Calculations on K2MgCl2I2 (I4/mmm) (at 2 GPa) with MN12-SX yield a computed minimum direct energy gap of 5.094 eV and a 50th-percentile optical transition energy of 9.369 eV.

Calculations on W3CrO12 (I4mm) (on the lattice of W3MoO12) with HSE yield a computed minimum direct energy gap of 0.517 eV.

Calculations on rhombohedral cadmium aluminum selenide Cd3Al2Se6 (R3) with HSE yield a computed minimum direct energy gap of 2.432 eV.

In experiments on unstrained InGaS3 (P61), the band gap is 2.73 eV (imaging spectroscopic ellipsometry). Calculations on orthorhombic indium gallium sulfide InGaS3 (Cmc21) (+2.4% isotropic strain within the (010) plane) with DD-RSH-CAM yield a computed minimum direct energy gap of 2.847 eV.

With HSE, we obtain for trigonal magnesium cadmium zinc sulfide MgCd4Zn3S8 (P3m1) (uniaxial [0001] strain of +0.8%) a computed minimum direct energy gap of 2.340 eV.

Experimentally, unstrained SnS2 (CdI2 type, P-3m1) has a smallest direct gap of 2.88 eV (single crystal, forbidden direct transitions, optical absorption). With HSE06+D3, we obtain for SnS2 (P21/c) (-3% biaxial strain in the (100) plane, other dimensions held) a computed minimum direct energy gap of 3.015 eV, an energy relative to the unstrained structure of 6.749 meV/atom and an average in-plane stress (σ_xx + σ_yy)/2 (tensile > 0) of -1.228 GPa.

With TPSSh, we obtain for monoclinic rubidium gold chloride RbAuCl4 (C2/c) a computed minimum direct energy gap of 2.926 eV.

Calculations on triclinic C10H4Cl2N2S (P-1) (at 3 GPa) with evGW0@PBEsol yield a computed minimum direct energy gap of 2.862 eV.

Calculations on trigonal Mg3Zn3S4Se2 (P3m1) (uniaxial [1-100] strain of +2%) with r²SCAN yield a computed minimum direct energy gap of 2.491 eV.

With HSE06+D3(BJ), we obtain for monoclinic C34H22S4 (C2/m) (at 0.5 GPa) a computed minimum direct energy gap of 1.178 eV and a hole conductivity effective mass (directional harmonic mean) of 1.097 mₑ.

With r2SCAN0, we obtain for triclinic C14H18Br2At2N2 (P-1) (at 4.5 GPa) a computed minimum direct energy gap of 3.884 eV.

In experiments on unstrained CdSe (sphalerite, F-43m), the band gap is 1.7 eV (300 K, direct). With DFT-LDA, we obtain for zinc-blende CdSe (F-43m) (+2.4% biaxial strain in the (110) plane, other dimensions held) (remark: doubtful: the gap is so narrow that the bands may be crossed or inverted) a computed minimum direct energy gap of 0.115 eV.

With r2SCAN0, we obtain for trigonal S (P3221) (at 0.5 GPa) a computed minimum direct energy gap of 4.273 eV.

With HSE06+D3(BJ), we obtain for CSe2 (Cmce) (at 3 GPa) a computed minimum direct energy gap of 2.103 eV and a hole conductivity effective mass (directional harmonic mean) of 0.446 mₑ.

Calculations on trigonal BeCd2Se2Te (P3m1) (using the BeZn2Se2Te cell parameters) with GGA-PBEsol yield a computed minimum direct energy gap of 1.348 eV.

With GGA-PBEsol, we obtain for monoclinic indium aluminum nitride InAl3N4 (Pm) (+3% isotropic strain within the (001) plane) a computed minimum direct energy gap of 1.945 eV.

Calculations on rhombohedral LiIrSi2O6 (R3) with HISS yield a computed minimum direct energy gap of 6.042 eV and a hole conductivity effective mass (directional harmonic mean) of 2.723 mₑ.

Calculations on tetragonal NaLiBeGeSe4 (I-4) (uniaxial [001] strain of +0.5%) with GGA-PBEsol yield a computed minimum direct energy gap of 2.269 eV.

Calculations on monoclinic InGaAl4Bi2Sb4 (Cm) with HSE yield a computed minimum direct energy gap of 0.612 eV.

Calculations on rhombohedral InAl4As4Sb (R3m) (+0.5% isotropic strain within the (0001) plane) with r²SCAN yield a computed minimum direct energy gap of 0.999 eV.

Calculations on orthorhombic GaAlPAs (Pmm2) (at 3 GPa) with HSE yield a computed minimum direct energy gap of 2.125 eV.

Calculations on rhombohedral NaLiHfTeO6 (R3) with mBJ yield a computed minimum direct energy gap of 5.345 eV.

Experimentally, unstrained ZnS (4H, P63mc) has a band gap of 3.85 eV. Calculations on 4H-ZnS (P63mc) (-0.5% isotropic strain within the (11-20) plane) with DD-PBE0 yield a computed minimum direct energy gap of 3.335 eV and a 50th-percentile optical transition energy of 7.471 eV.

Calculations on cubic K3SF (Pm-3m) with GW (G₀W₀@LDA) yield a computed minimum direct energy gap of 4.299 eV.

With HSE, we obtain for monoclinic lanthanum molybdenum oxide La2Mo4O15 (P21/c) (-0.5% isotropic strain within the (001) plane) a computed minimum direct energy gap of 4.689 eV.

Calculations on rhombohedral Cs-K-In-Bi compound CsKInBi (R3m) with HSE12s yield a computed minimum direct energy gap of 0.919 eV.

With RS-DDH, we obtain for Ca3GeO5 (P-43m) a computed minimum direct energy gap of 5.105 eV.

With HSE, we obtain for trigonal Ga8P4As3Sb (P3m1) a computed minimum direct energy gap of 0.460 eV.

Calculations on monoclinic C30H10F6N2O4S2 (P21/c) (at 4 GPa) with rSCAN yield a computed minimum direct energy gap of 0.639 eV.

With r²SCAN, we obtain for Ba4Zn2PNAs2 (Pm) a computed minimum direct energy gap of 0.763 eV.

Calculations on trigonal strontium lead tin oxide Sr3PbSn2O9 (P-3m1) (using the Ba3PbSn2O9 cell parameters) with HSE yield a computed minimum direct energy gap of 1.658 eV.

With HSE, we obtain for Ge4SeTe3 (Cm) a computed minimum direct energy gap of 1.020 eV.